| crystal | space group | case | functional | remark | result | lab value |
|---|---|---|---|---|---|---|
| tantalum hemicarbide | P-3m1 | - | DFT-PBEsol | - | E_f -0.58 eV/atom | Ta2C (α, hexagonal, P-3m1): formation enthalpy -197.6 kJ/mol (298 K) |
| Ti21W2O48 | P2/m | - | r2SCAN+U | - | K0 208 GPa | - |
| (001) ScTiCo2Si2 surface | P21/m | - | DFT-r2SCAN | on (001), next to Co, Sc and Si | r2SCAN energy of N2 fragments coadsorbed on neighboring sites -1.06 eV | - |
| LuTh2SiC | Cmcm | - | DFT-r2SCAN | - | net spin moment 0.00 Bohr magnetons per atom | - |
| SrMg2Ga2N4 | P4/m | - | a fit to the RPA's screening (on r2SCAN's bands) | - | inverse range of the dielectric screening 1.34 Å⁻¹ | - |
| CaBe3O4 | P-62c | - | DFT-r2SCAN | - | E_f -2.96 eV/atom | - |
| SrLaMnSbO6 | Pc | - | r2SCAN+U | - | K0 143 GPa | - |
| Cu28Be3Ge5 | P31m | - | DFT (LDA) | - | calculated band gap 0.00 eV | - |
| SbSeS5 | P1 | - | r2SCAN+rVV10 | - | net spin moment 0.00 Bohr magnetons per atom | - |
| Mo2CoAs3 | P21/m | - | DFT-r2SCAN | - | K0 140 GPa | - |
| TiGa3 | Pm-3m | - | DFT-r2SCAN | - | ρ 6.92 g/cc; atomization energy per atom 3.63 eV/atom; electronic DOS g(EF) 0.564 per eV per atom | - |
| AuAl | P21/m | (100) surface | DFT (LDA) | - | surface energy per unit area 0.64 J/m2 | - |
| (010) Hf3O surface | Cmmm | - | DFT-r2SCAN | - | surface energy per unit area 1.95 J/m2 | - |
| SrZn15TeS15 | Pmn21 | - | r2SCANh | - | ρ 4.18 g/cc | - |
| cubic potassium tantalum oxide | - | - | DFT-HSE06 | - | calculated smallest direct band-gap energy Eg,dir 4.24 eV; calculated band gap including spin-orbit coupling 3.45 eV; ρ 7.03 g/cc; ΔE vs. competing phases -65 meV/atom | smallest direct gap 4.35 eV (single crystal, spectroscopic ellipsometry), band gap 3.4 eV, density 7.015 g/cm³ (cubic, single crystal) |
| Ba2CoNi3Si4 | P-4m2 | - | DFT-PBEsol | - | net spin moment 0.00 Bohr magnetons per atom | - |
| strontium peroxide | I4/mmm | N_O center | r2SCAN, against HSE06's band edges | - | donor ionisation energy (EC − ED) 3.50 eV; acceptor ionisation energy (EA − EV) 2.79 eV; energy depth of the deepest N-related level 1.89 eV | - |
| molybdenum sulfide selenide | P63mc | - | HSE06+D3 | - | calculated band gap 1.10 eV | MoSeS (P3m1): band gap 1.96 eV (film, 1 layer, 13 K, scanning tunnelling spectroscopy) |
| LaPt | P63/mmc | - | DFT-r2SCAN | - | ρ 10.42 g/cc; ΔE vs. competing phases 54 meV/atom; atomization energy per atom 6.02 eV/atom; electronic DOS g(EF) 0.57 per eV per atom | - |
| LaCuAl3 | I4mm | - | DFT-r2SCAN | - | shear modulus G 58 GPa; Young's modulus E 141 GPa | - |
| CsAlTe2 | C2/c | Mg on Al's site | r2SCAN+rVV10, against HSE06's band edges | - | acceptor ionisation energy (EA − EV) 0.66 eV; ionization energy of the deepest defect level, measured from the nearer band edge 0.66 eV | - |
| (310) HgCd2SeS2 surface | Cmc21 | - | r2SCAN+rVV10 | - | surface energy per unit area 0.42 J/m2 | - |
| Sr7Cu16CdSi8Se32 | C2 | (010) surface | DFT-r2SCAN | may be polar | surface energy per unit area 0.33 J/m2 | - |
| (010) Ni7Ge3 surface | Cmmm | - | DFT-r2SCAN | on (010), next to Ni | r2SCAN activation energy for H2O dissociation from the gas phase 0.75 eV; r2SCAN H2O* dissociation barrier 1.24 eV; TS energy for H2O bond scission calculated with the r2SCAN meta-GGA 0.75 eV | - |
| KNa2AuO2 | Pnnm | - | the study of doping limits (r2SCAN, against HSE06's band edges) | - | p-type doping limit above the VBM -0.15 eV | - |
| InAsS4 | I-4 | - | r2SCAN+rVV10 | - | E_f -0.31 eV/atom | - |
| Ba3Ge2Si2Te | Cm | - | DD-r2SCANH with spin-orbit coupling | - | calculated band gap 1.54 eV | - |
| Th3Ni13B2 | P6/mmm | (0001) surface | DFT-r2SCAN | on the ThNi2 side of (0001), with the saddle 0.03 eV below the gas | r2SCAN activation energy for NH3 dissociation from the gas phase 0.00 eV | - |
| HfTeCl3 | P2/c | - | DFT-r2SCAN | - | volume 31.3 Å^3/atom | - |
| C2AS | P212121 | - | DFT-HSE06 | - | calculated smallest direct band-gap energy Eg,dir 6.06 eV | - |
| (01-12) MgHfGe3O9 surface | R-3 | - | DFT-r2SCAN | - | surface energy per unit area 1.64 J/m2 | - |
| CsTi3W6Si18N36 | P-6m2 | - | DFT-r2SCAN | - | volume 13.4 Å^3/atom | - |